Simulation summary

PBEsol run on hexagonal CoAuS2 [P63/mmc] finished: polycrystalline shear modulus in the Voigt-Reuss-Hill approximation = 45.27 GPa, E_VRH = 121.3 GPa, C11 = 171.8 GPa, C12 = 69.72 GPa, C13 = 88.97 GPa
optPBE-vdW run on HfAlSe [P4/nmm] finished: V/N = 19.7 Å^3/atom
optB88-vdW run on rhombohedral In4PAsSb2 [R3m] (remark: doubtful: it includes the strain energy of another functional's geometry) finished: E_form = -0.11 eV/atom
PBEsol run on trigonal RuTi2NbN4 [P3m1] finished: C33 = 710.7 GPa, C44 = 162.9 GPa, νH = 0.276, vL (polycrystal) = 8.474 km s⁻¹, vt (polycrystal) = 4.712 km s⁻¹, θD^el = 729.1 K
PBEsol run on monoclinic Cs6B2S5O [Pm] finished: largest normal-mode wavenumber at the simulation cell's Brillouin-zone center = 1286 cm^-1, mixing enthalpy with respect to P63/m Cs3BO3 and P63/m Cs3BS3 = 0.962 meV per atom, harmonic average of the effective mass of holes over crystal directions = 2.855 mₑ
GLLB-SC run on tetragonal ordered Mg0.5Cd0.5Te [P-4m2] finished: calculated band-gap energy = 2.55 eV
r2SCAN run on cubic Mg2Si [Fm-3m], +1% uniaxial strain along [111] finished: wavenumber of the lowest-lying optical phonon at the Brillouin zone centre (negative if imaginary) = 262.2 cm^-1
PBEsol run on TiPdGe [P63/mmc] finished: wavenumber of the lowest-lying optical phonon at the Brillouin zone centre (negative if imaginary) = 39.09 cm^-1
PBEsol run on monoclinic AgSeO3 [P21/m] (remark: without LO-TO splitting) finished: highest-frequency Γ mode without LO–TO splitting = 767 cm^-1
r2SCAN run on tetragonal BaO2 [I4/mmm] finished: V/N = 16.6 Å^3/atom [measured: volume 16.33 Å³/atom (diffraction)]
PBEsol run on AgIn2BiS2 [I-4m2] finished: E_form = -0.17 eV/atom
HSE06 run on Mg2AsP7 [P1], +2% biaxial strain in the (001) plane finished: d_max from As to its first coordination shell = 2.307 angstrom, strain along the (001) plane normal = -1.079 %